{"formula": "TiSe₅", "sg": "Cmcm, no. 63", "case": "Te_{Se} defect (3-fold site), doped with 3.33% tellurium", "xc": "HSE06+D3(BJ)", "remark": "doubtful: the k-points may have missed a band edge, or a crossing of bands", "calculated E_gap (HOMO-LUMO) [eV]": 0.051}
{"formula": "Pd5SnSe", "sg": "P4/mmm", "case": "neutral Sn-on-Pd antisite (11-fold site), 28-atom cell", "xc": "DFT-HSE06", "density of electronic states g(E) within roughly 0.4 eV on either side of the Fermi level [states/eV per atom]": 0.400}
{"formula": "Au4In3Sb3", "sg": "P3m1", "xc": "DFT-HSE06", "density of electronic states g(E) within roughly 0.4 eV on either side of the Fermi level [states/eV per atom]": 0.303}
{"formula": "V₂HfO₆", "sg": "C2/m, no. 12", "xc": "r²SCAN+D3(BJ)", "electron effective mass [m_e]": 1.77}
{"formula": "HfSe₃", "sg": "P2₁/m, no. 11", "case": "Lu_{Hf} defect, sublattice concentration 1/8", "xc": "r²SCAN+D3(BJ)", "remark": "doubtful", "relative change in mean atomic volume [%]": 0.903}
{"formula": "Ga₄Zn₃PtCa₂", "sg": "P-4m2, no. 115", "case": "neutral Ga_{Ca} defect, calculated in a cell of 30 atoms", "xc": "DFT-HSE06", "density of electronic states g(E) within roughly 0.4 eV on either side of the Fermi level [states/eV per atom]": 0.355}
{"formula": "(110)-oriented Sr₂OTe surface", "sg": "Cmcm, no. 63", "case": "thickness t = 12.2 Å", "xc": "HISS+SOC", "remark": "doubtful: it includes the strain energy of another functional's geometry", "surface energy σ [J/m²]": 0.66}
{"formula": "MnNa₂P₂O₇", "sg": "P-1, no. 2", "case": "Mg_{Na} defect (5-fold site), sublattice concentration 1/8", "xc": "DFT-PBEsol", "remark": "doubtful: the moment doesn't fit the electron count, so bands are partly filled on this k-mesh", "M_tot per cell [μ_B]": 19.17, "maximum local spin moment [μ_B]": 4.219}
{"formula": "AlRhRuSi", "sg": "F-43m, no. 216", "case": "neutral Ru_{Al} defect, 32 atoms per supercell, pure elements as reference", "xc": "mBEEF", "remark": "doubtful: it includes the strain energy of another functional's geometry", "defect formation energy [eV]": 3.67}
{"formula": "Ti₇C₂N₅", "sg": "C2/m, no. 12", "xc": "MS2", "remark": "doubtful: it includes the strain energy of another functional's geometry", "E_form [eV atom⁻¹]": -1.61}
{"formula": "Ag₃SbSe₃", "sg": "R-3, no. 148", "xc": "HISS+SOC", "calculated max. energy gap near E_F [eV]": 1.357, "calculated E_gap (HOMO-LUMO) [eV]": 1.357}
{"formula": "Ni₁₄CrNb", "sg": "P4/mmm, no. 123", "case": "neutral Va_{Ni} defect (site 2 of 5), 32 atoms per supercell, pure elements as reference", "xc": "DFT-r2SCAN", "remark": "doubtful", "defect formation energy [eV]": 1.05}
{"formula": "(10-10)-oriented wurtzite CdO surface", "case": "thickness t = 12.6 Å", "xc": "DFT-PBEsol", "ionization potential (IP) [eV]": 5.68}
{"formula": "InAsO₄", "sg": "Cmcm, no. 63", "case": "neutral Va_{As} defect, calculated in a cell of 36 atoms", "xc": "PBEsol+D3", "M_tot per cell [μ_B]": 1, "maximum local spin moment [μ_B]": 0.384}
{"formula": "AlZr₄", "sg": "I4/m, no. 87", "xc": "EAM (force field)", "remark": "without LO-TO splitting", "highest phonon wavenumber at q = 0 (without LO–TO splitting) [cm-1]": 201}
{"formula": "AuInBi", "sg": "P3m1", "case": "(11-20) surface, 4.7 Å film", "xc": "DFT-HSE06", "remark": "doubtful: it includes the strain energy of another functional's geometry", "surface energy σ [J/m²]": 0.48}
{"formula": "(101)-oriented Ga₄Mn₂Y surface", "sg": "I4/mmm, no. 139", "case": "thickness t = 12.1 Å", "xc": "DFT-r2SCAN", "magnetic moment per atom [μB per atom]": 1.02}
{"formula": "V₂O₅", "sg": "Cc, no. 9", "case": "neutral Va_{O} defect (site 3 of 5), calculated in a cell of 28 atoms", "xc": "DFT-HSE06", "remark": "doubtful", "calculated max. energy gap near E_F [eV]": 1.760, "measured": "undoped V2O5 (orthorhombic layered (Pmmn)): optical gap = 2.3 eV (single crystal, 300 K, transmission EELS)"}
{"formula": "ScCaAsO", "sg": "Pmma, no. 51", "case": "neutral As_{Sc} defect, 32 atoms per supercell, pure elements as reference", "xc": "DFT-r2SCAN", "defect formation energy [eV]": 5.44}
{"formula": "Sn₅Te₆", "sg": "C2/m, no. 12", "case": "I_{Te} defect (site 1 of 2), sublattice concentration 1/18", "xc": "DFT (LDA)", "density of electronic states g(E) within roughly 0.4 eV on either side of the Fermi level [states/eV per atom]": 0.489}
{"formula": "CuCo₃", "sg": "P3m1, no. 156", "xc": "DFT-PBEsol", "density of electronic states g(E) within roughly 0.4 eV on either side of the Fermi level [states/eV per atom]": 0.916, "spin polarization near the Fermi level [%]": -55.71, "maximum local spin moment [μ_B]": 1.610}
{"formula": "GaAl4PAs4", "sg": "Cm", "xc": "DFT-r2SCAN", "remark": "doubtful", "electron effective mass [m_e]": 0.32}
{"formula": "ordered MoTa₀.₅Nb₁.₅AlC₃", "sg": "Pm, no. 6", "xc": "DFT-PBEsol", "V/N [Å3/atom]": 11.5}
{"formula": "ordered Sn₀.₅Si₂.₅Ge₂C", "sg": "P1, no. 1", "xc": "DFT-PBEsol", "remark": "doubtful: it relaxed to a cell whose proportions differ from the given one's by over 8%", "density of electronic states g(E) within roughly 0.4 eV on either side of the Fermi level [states/eV per atom]": 0.226}